DFT results

Q: What does r2SCAN meta-GGA give for BaGa$_{4}$Al$_{3}$ (space group P4/mmm)?
A: The unscreened plasma energy of free electrons is 5.66 eV, the least unscreened plasma energy over polarisations is 2.52 eV, the lowest plasmon is 12.51 eV, the plasmonic quality −ε1/ε2 at 633 nm is 0.15, the sunlight absorbed by an opaque piece is 31 % and the daylight through a 10 nm film is 16 %.

Task: estimate the r2SCAN+U+rVV10 result for CdMn$_{3}$Cl$_{8}$ (space group R$\bar{3}$m).
Answer: mean spins with what they induce (Mn) 5 μB

Q: What does r2SCAN meta-GGA give for Pd12Pt6Sn (space group R-3)?
A: The sizes of spin moments (with spin-orbit coupling, Pt) is 0.00 μB and the net spin moment (with spin-orbit coupling) is 0.00 μB per formula unit.

Q: What does HSE06 hybrid DFT give for NaLiPu2Br8 (space group P2/m)?
A: The calculated least direct gap is 3.44 eV.

Q: What does r2SCAN meta-GGA give for ScHf2Ru4Al (space group R-3m)?
A: The mean Bader basin volume (Sc) is 9.6 Å³, the mean Bader basin volume (Hf) is 12.6 Å³, the mean Bader basin volume (Ru) is 21.1 Å³ and the mean Bader basin volume (Al) is 7.2 Å³.

Task: estimate the HSE06 hybrid DFT result for LaPaSi2O8 (space group I-4m2).
Answer: calculated band gap 4.55 eV

Q: What does r2SCAN meta-GGA give for Sc$_{2}$Cr$_{4}$Ga$_{3}$C$_{3}$ (space group C2/c)?
A: The largest spin moment within a sphere is 1.48 μB and the best other order less best altermagnet is -40 meV per magnetic atom.

Q: What does r2SCAN meta-GGA give for rock-salt PdH?
A: The volume is 8.6 Å³/atom.
Experiment gives it a volume of 8.12 Å³/atom (diffraction).